Computed values

1. Fe₆PtSi (iron platinum silicide) (P4/mmm): PBE volume 12.1 Å³ per atom
2. diamond cubic Si (Fd-3m): PBE volume 20.5 Å³ per atom; vs measured: volume 20.02 Å³/atom (diffraction)
3. Cd₂SeS (P4̄m2): PET-OMAD-S+D3(BJ) (machine-learned potential) volume 25.6 Å³ per atom
4. Na₄SnS₄ (sodium tin sulfide) (P4̄2₁c): PET-OMat-S (machine-learned potential) volume 24.6 Å³ per atom
5. Pd (Im3̄m): PW91 volume 15.5 Å³ per atom; vs measured: Pd (Fm-3m): volume 14.71 Å³/atom (diffraction)
6. K₂SeS₂ (Cmc2₁): PBEsol volume 26.5 Å³ per atom
7. HfZrTiN₃ (hafnium zirconium titanium nitride) (Imm2): PET-MAD-S 1.6 (machine-learned potential) volume 11.2 Å³ per atom
8. beta-Si3N4 (P63/m): PBE+D3 volume 10.5 Å³ per atom; vs measured: volume 10.40 Å³/atom (295 K, diffraction)
9. Mg₂Ag₄SiGeTe₈ (C2): MACE-MPA-0 (machine-learned potential) volume 32.8 Å³ per atom
10. CO₂ (P3₁21): PBE volume 7.4 Å³ per atom; vs measured: CO2 (Pa-3): volume 14.82 Å³/atom (150 K, diffraction)
11. Li₂HfO₃ (lithium hafnium oxide) (C2/c): MACE-MPA-0 (machine-learned potential) volume 10.2 Å³ per atom
12. Ba₄Mg₂In₂Si₃Ge (Fmm2): r²SCAN volume 31.0 Å³ per atom
13. Fe₃W intermetallic (Fm3̄m): MACE-MPA-0 (machine-learned potential) volume 12.4 Å³ per atom
14. Hf4CN3 (Pm-3m): LDA volume 11.3 Å³ per atom
15. IF₃ (Cmc2₁): rev-vdW-DF2 volume 17.3 Å³ per atom
16. half-Heusler TiFeSb: MACE-MPA-0 (machine-learned potential) volume 17.4 Å³ per atom